Calculated properties

## FrMnBr3(10-10) surface [P63/mmc], t_film = 13.2 Å
hybrid DFT (HSE06) results
remark: not the ground state
IP: 5.87 eV

## Rb2TeBr6(101) surface [I4/m], t_film = 6.2 Å
hybrid DFT (HSE06) results
IP: 6.65 eV

## Ba7Sb4O(010) surface [C2/m], t_film = 8.5 Å
DFT (r2SCAN) results
IP: 3.02 eV

## LiSn3BiTe5(11-20) surface [R3m], t_film = 8.8 Å
rev-vdW-DF2 results
IP: 4.75 eV

## InSnBr3(10-10) surface [R-3], t_film = 8.9 Å
DFT-PBEsol results
IP: 5.48 eV

## Ga2SeS, two-dimensional (2D) nanosheet
DFT (r2SCAN) results
IP: 6.17 eV

## Al4AsSb3(11-20) surface [P3m1], t_film = 4.3 Å
DFT-PBEsol results
IP: 5.43 eV

## Na2BaSiSe4(100) surface [I-42m], t_film = 3.7 Å
hybrid DFT (HSE06) results
IP: 6.01 eV

## IrSiTe [P21/c], (100) surface, 5.8 Å film
DFT (r2SCAN) results
IP: 5.46 eV

## Ga3AlP3As(010) surface [Pmm2], t_film = 9.7 Å
DFT (LDA) results
IP: 5.46 eV

## InAlBi2 [I-42d], (110) surface, 9.3 Å film
DFT-PBEsol results
IP: 4.28 eV

## K3NbSe2Te2(110) surface [Fmm2], t_film = 16.2 Å
optPBE-vdW results
IP: 5.28 eV

## SnS(001) surface [P4/nmm], t_film = 11.5 Å
DFT (r2SCAN) results
IP: 4.69 eV
experimental value: SnS (Pnma): ionisation energy = 4.71 eV (single crystal, 300 K, XPS)

## HgZnSSe(11-20) surface [R3m], t_film = 8.1 Å
r²SCAN+D3(BJ) results
IP: 5.91 eV

## CaSn2Te3(10-10) surface [P-3m1], t_film = 15.4 Å
hybrid DFT (HSE06) results
IP: 5.04 eV

## InCrS3, neutral In vacancy in a sheet, 20-atom cell
r²SCAN+rVV10 results
remark: doubtful
IP: 6.63 eV

## BiAsSe [Pnma], (110) surface, 3.5 Å film
hybrid DFT (HSE06) results
IP: 5.38 eV

## Pb4S2TeSe, two-dimensional (2D) nanosheet
DFT (r2SCAN) results
remark: doubtful
IP: 4.42 eV

## W5S7Se3, two-dimensional (2D) nanosheet
DFT (LDA) results
remark: doubtful
IP: 5.66 eV

## LaTaN2O(010) surface [P21/m], t_film = 3.9 Å
DFT (r2SCAN) results
IP: 4.34 eV

## Cs2PdSb2 [Cmcm], (010) surface, 22.6 Å film
LAK results
IP: 2.36 eV

## Mg2BrI3 [Pm], sheet, 2 layers
rVV10 results
IP: 6.41 eV

## Ca5MnP4(010) surface [Cm], t_film = 8.1 Å
DFT (r2SCAN) results
remark: not the ground state
IP: 3.28 eV

## CdMn2Br6 [P-31m], two-dimensional (2D) nanosheet, 1 ML
BEEF-vdW results
IP: 6.50 eV

## Mg2STe(110) surface [I-42d], t_film = 4.3 Å
DFT (r2SCAN) results
IP: 6.40 eV

## In2AlAs3(100) surface [C2], t_film = 12.6 Å
r²SCAN+D3(BJ) results
IP: 5.28 eV

## Zr2S3Se [Pmn21], sheet, 4 layers
DFT (LDA) results
remark: doubtful
IP: 6.26 eV
experimental value: ZrS1.5Se0.5 (alloy, P-3m1): ionisation energy = 6.74 eV ((001) face, photoemission threshold)

## Mg2Cr2O7 [C2/m], (110) surface, 14.8 Å film
HSEsol results
remark: doubtful: the cells may be in different spin or electronic states, so their differences needn't come from the stated change
IP: 5.94 eV

## Hf2CN4 [P-3m1], (10-11) surface, 11.3 Å film
HISS+SOC results
IP: 6.63 eV

## HfSnPtSe6, Pb substituting for Sn in a sheet, 1 in 4
HISS results
IP: 6.61 eV

## MgZn3Se3Te(11-20) surface [R3m], t_film = 4.1 Å
hybrid DFT (HSE06) results
IP: 6.39 eV

## Cd5S4Se(11-20) surface [R-3m], t_film = 3.8 Å
hybrid DFT (HSE06) results
IP: 5.89 eV